Simulation summary

WC predicts that Hf2N2S (Immm) has a volume of 16.3 Å³/atom. HSE06 predicts that ZnCuSn2P3Sb (P1) has a volume of 23.8 Å³/atom. r²SCAN gives VCu₅ (Cmmm, orthorhombic) (remark: not the ground state) a volume of 12.1 Å³/atom. PBEsol predicts that PbCd₂ZnSe₄ (Pm, monoclinic) (-1.2% biaxial strain in the (001) plane) has a volume of 27.2 Å³/atom. MACE-MPA-0 (machine-learned potential) predicts that Ga3B4P7 (I-4m2) (-3% biaxial strain in the (100) plane) has a volume of 14.4 Å³/atom. PBEsol gives Cu2HgBrCl2I (P1) a volume of 26.5 Å³/atom. As measured, BiVO4 (Pbcn) has a volume of 13.44 Å³/atom (diffraction). MACE-MPA-0 (machine-learned potential) predicts that tetragonal scheelite BiVO4 (I41/a) has a volume of 13.1 Å³/atom. HSE06 gives YZn₃As₃ (P6₃/mmc, hexagonal) a volume of 21.6 Å³/atom.